{"formula": "Co2IrAg", "sg": "Pmm2", "xc": "MACE-MPA-0 (machine-learned potential)", "shear modulus (Hill average) [GPa]": 62.15, "Young's modulus (Hill average) [GPa]": 163.6, "Poisson's ratio (Hill average)": 0.317, "longitudinal speed of sound in a polycrystal [km/s]": 4.304, "transverse speed of sound in a polycrystal [km/s]": 2.230, "elastic Debye temperature [K]": 309.2}
{"formula": "SnSi4C5", "sg": "#8", "xc": "PET-OMAD-S (machine-learned potential)", "shear modulus (Hill average) [GPa]": 143.6, "Young's modulus (Hill average) [GPa]": 345.2}
{"formula": "alpha-HScO2", "xc": "PBE", "shear modulus (Hill average) [GPa]": 57.60, "Young's modulus (Hill average) [GPa]": 144.6, "Poisson's ratio (Hill average)": 0.255, "longitudinal speed of sound in a polycrystal [km/s]": 7.393, "transverse speed of sound in a polycrystal [km/s]": 4.239}
{"formula": "wurtzite GaP", "xc": "GFN1-xTB (tight binding)", "shear modulus (Hill average) [GPa]": 37.83, "Young's modulus (Hill average) [GPa]": 96.00, "elastic constant C11 [GPa]": 124.2, "elastic constant C12 [GPa]": 48.29, "elastic constant C13 [GPa]": 32.81, "elastic constant C33 [GPa]": 146.5, "experimental value": "GaP (F-43m): shear modulus = 56.5 GPa, Young's modulus = 140 GPa"}
{"formula": "NbIrAl2", "sg": "#119", "xc": "MACE-MPA-0 (machine-learned potential)", "shear modulus (Hill average) [GPa]": 54.43, "Young's modulus (Hill average) [GPa]": 148.4, "elastic constant C11 [GPa]": 218.3, "elastic constant C12 [GPa]": 162.6, "elastic constant C13 [GPa]": 155.4, "elastic constant C33 [GPa]": 249.4}
{"formula": "Mg3ZnO4", "sg": "Pm-3m", "xc": "PBEsol+D3(BJ)", "shear modulus (Hill average) [GPa]": 119.4, "Young's modulus (Hill average) [GPa]": 292.4, "elastic constant C11 [GPa]": 315.8, "elastic constant C12 [GPa]": 107.4, "elastic constant C44 [GPa]": 130.8}
{"formula": "VFe", "sg": "#221", "xc": "PET-OMat-S (machine-learned potential)", "shear modulus (Hill average) [GPa]": 54.61, "Young's modulus (Hill average) [GPa]": 150.6, "elastic constant C11 [GPa]": 252.7, "elastic constant C12 [GPa]": 184.2, "elastic constant C44 [GPa]": 74.68, "Poisson's ratio (Hill average)": 0.379, "experimental value": "shear modulus = 65.6 GPa (ultrasonic pulse-echo)"}
{"formula": "ZrSSe", "sg": "C2/m", "xc": "PBE+D3(BJ)", "shear modulus (Hill average) [GPa]": 26.32, "Young's modulus (Hill average) [GPa]": 63.90}
{"formula": "Ag2AuSn", "sg": "#25", "xc": "MACE-MPA-0 (machine-learned potential)", "shear modulus (Hill average) [GPa]": 14.84, "Young's modulus (Hill average) [GPa]": 41.62, "Poisson's ratio (Hill average)": 0.403, "longitudinal speed of sound in a polycrystal [km/s]": 2.837, "transverse speed of sound in a polycrystal [km/s]": 1.146, "elastic Debye temperature [K]": 143.5}
{"formula": "Pb2Ge5Si5", "sg": "P3m1", "xc": "MACE-MPA-0 (machine-learned potential)", "shear modulus (Hill average) [GPa]": 26.03, "Young's modulus (Hill average) [GPa]": 68.46, "elastic constant C11 [GPa]": 96.97, "elastic constant C12 [GPa]": 40.15, "elastic constant C13 [GPa]": 41.76, "elastic constant C33 [GPa]": 116.7}
{"formula": "CuPt-ordered Ga2PAs", "sg": "#160", "xc": "GFN1-xTB (tight binding)", "shear modulus (Hill average) [GPa]": 34.31, "Young's modulus (Hill average) [GPa]": 87.12, "elastic constant C11 [GPa]": 115.0, "elastic constant C12 [GPa]": 41.36, "elastic constant C13 [GPa]": 33.32, "elastic constant C33 [GPa]": 121.1}
{"formula": "GaAlAsSb", "sg": "#25", "xc": "PBE", "shear modulus (Hill average) [GPa]": 33.85, "Young's modulus (Hill average) [GPa]": 83.85, "Poisson's ratio (Hill average)": 0.238, "Vickers hardness (empirical estimate) [GPa]": 5.112, "longitudinal speed of sound in a polycrystal [km/s]": 4.675, "transverse speed of sound in a polycrystal [km/s]": 2.740}
{"formula": "RuAl", "sg": "Pm-3m", "case": "on the lattice of NiAl", "xc": "SevenNet-l3i5 (machine-learned potential)", "shear modulus (Hill average) [GPa]": 116.8, "Young's modulus (Hill average) [GPa]": 311.6, "elastic constant C11 [GPa]": 494.9, "elastic constant C12 [GPa]": 221.3, "elastic constant C44 [GPa]": 105.1, "Poisson's ratio (Hill average)": 0.334, "experimental value": "unstrained RuAl (Pm-3m): shear modulus = 106 GPa (polycrystal, experimental column of Table 8), Young's modulus = 267 GPa, Poisson's ratio = 0.28 (polycrystal, experimental column of Table 8)"}
{"formula": "In3NPAs", "sg": "#44", "xc": "PBEsol", "shear modulus (Hill average) [GPa]": 30.42, "Young's modulus (Hill average) [GPa]": 80.61, "Poisson's ratio (Hill average)": 0.325, "Vickers hardness (empirical estimate) [GPa]": 4.594, "longitudinal speed of sound in a polycrystal [km/s]": 4.526, "transverse speed of sound in a polycrystal [km/s]": 2.305}
{"formula": "Nb2TiO6", "sg": "#164", "xc": "SevenNet-0 (machine-learned potential)", "shear modulus (Hill average) [GPa]": 69.34, "Young's modulus (Hill average) [GPa]": 186.6, "elastic constant C11 [GPa]": 283.5, "elastic constant C12 [GPa]": 148.1, "elastic constant C13 [GPa]": 169.6, "elastic constant C33 [GPa]": 274.6}
{"formula": "ScOH", "sg": "#70", "case": "fixed InOH cell", "xc": "PBE", "shear modulus (Hill average) [GPa]": 47.87, "Young's modulus (Hill average) [GPa]": 118.6}